| Formula | Space group | System | Theory | Remark | Result | experiment |
|---|---|---|---|---|---|---|
| ZnSnO2 | P-6m2 | - | rev-vdW-DF2 | - | formation energy per atom -1.2 eV per atom | - |
| SnZnS2 | P-6m2 | at 1 GPa | optB88-vdW | - | volume 27 Å³/atom | - |
| AuCu3-type ScIn3 | Pm-3m | uniaxial [111] strain of -1.2% | DFT (PBEsol) | - | unit-cell parameter a 4.448 angstrom; ρ 7.349 g cm⁻³; average nearest-neighbor distance 3.129 angstrom; minimum first-shell coordination distance d_min of In 3.129 angstrom; maximum first-shell In–neighbour separation r_max 3.161 angstrom; average transverse strain 0.352 % | unstrained ScIn3 (Cu3Au type, Pm-3m): a = 4.477 Å |
| Ta2AsP | Imm2 | ε = +4.5% along [010], all other strain components zero | DFT (PBE) | doubtful: the average over energy may be far from the value at the Fermi level itself, and can even change the other way | electronic density of states near the Fermi level (within about 0.2 eV) 0.148 states/eV per atom | - |
| 1T-TiSe2 | P-3m1 | +0.75% biaxial strain in the (0001) plane | DFT-LDA | without LO-TO splitting | highest optical phonon frequency at Γ 310 cm⁻¹ | - |
| NaLaBiI | P4/mmm | - | PET-OMat-S (machine-learned potential) | - | compression modulus 31 GPa | - |
| CuFe | P-6m2 | -2% (10-10) biaxial strain | EAM (force field) | - | ΔE vs. the undeformed cell 5.560 meV per atom; average in-plane stress (tensile positive) -3.839 GPa | - |
| Al4ZrC4 | P-3m1 | - | r2SCAN meta-GGA | - | unit-cell parameter a 3.340 angstrom; cell parameter along the c axis 21.99 angstrom; ρ 3.864 g cm⁻³; average nearest-neighbor distance 2.041 angstrom; minimum first-shell coordination distance d_min of Al 1.916 angstrom; maximum first-shell Al–neighbour separation r_max 2.179 angstrom | a = 3.325, c = 21.972 Å (X-ray powder diffraction) |
| wurtzite InSb | - | - | PBE0 | doubtful: the run may have ended in a false, metastable or unconverged electronic or spin state | calculated energy band gap 0.0 eV | InSb (ZnS type, F-43m): band gap 0.17 eV (298 K) |
| NbTaN2 | P-3m1 | - | DFT (PBEsol) | doubtful | c-axis resistivity–mean free path product 17.03 10⁻¹⁶ Ω m² | - |
| B3Al2Sb5 | I-4m2 | +0.5% biaxial strain in the (001) plane | DFT (PBE) | - | volume 23 Å³/atom | - |
| TaNb2AsO10 | Pm | -3% uniaxial strain along [010] | SCAN | - | calculated minimum direct energy gap 1.115 eV | - |